[rev-vdW-DF2] Se4 Sn1 W1 (P6̄m2): lowest optical phonon at the zone centre (negative if imaginary) = 20.94 cm⁻¹
[MACE-MPA-0 (machine-learned potential)] C1 Hf4 N4 Ti1 (R3m): elastic constant C44 = 158.5 GPa, Poisson's ratio (Hill average) = 0.262, longitudinal speed of sound in a polycrystal = 6.281 km/s, transverse speed of sound in a polycrystal = 3.566 km/s, elastic Debye temperature = 524.2 K [lab value: C1 Hf4 N4 Ti1 (alloy, Fm-3m): Poisson's ratio = 0.25 (sound velocity)]
[DFT-PBEsol] Cd3 Hg1 Se5 Zn1 (Cm), Cm configuration, 67% heteroatomic pairs: volume = 27.0 Å³ per atom
[DFT-PBEsol] Ga2 In1 P3 (P3m1): volume = 21.8 Å³ per atom
[GFN1-xTB (tight binding)] ZrTi3N4 (Pm-3m), +2% uniaxial strain along [001]: volume = 9.5 Å³ per atom
[DFT-PBEsol] Ti2Ru3RhAl2 (P4/mmm), +2% biaxial strain in the (001) plane: volume = 14.2 Å³ per atom
[DFT-PBE] Hf2TiVN4 (P2/m): volume = 10.6 Å³ per atom
[DFT-r2SCAN] Mo1 O6 W1 (Amm2), biaxially strained by +2% in the (001) plane: volume = 14.4 Å³ per atom
[DFT-PBEsol] CaCu5-type lanthanum pentanickel (P6/mmm): formation energy = -0.27 eV per atom [lab value: formation enthalpy = -159 kJ/mol (298 K, aluminium solution calorimetry)]
[DFT-PBEsol] Ag1 Bi1 Cl1 P1 (Pmn2₁): elastic Debye temperature = 191.6 K
[DFT-PBE] vanadium(IV) selenide (VSe₂), sheet: density of states within about 0.2 eV of the Fermi level = 0.500 states/eV per atom, spin polarisation near the Fermi level = -12.37 %, largest spin moment on one atom = 0.671 μB
[PW91] Cd1 Fe2 O6 Sr3 (C2/m), biaxially strained by +1.6% in the (100) plane: density of states within about 0.4 eV of the Fermi level = 0.277 states/eV per atom, spin polarisation near the Fermi level = -54.29 %, largest spin moment on one atom = 3.162 μB, energy relative to the unstrained cell = 4.817 meV/atom, mean in-plane stress, positive in tension = 3.252 GPa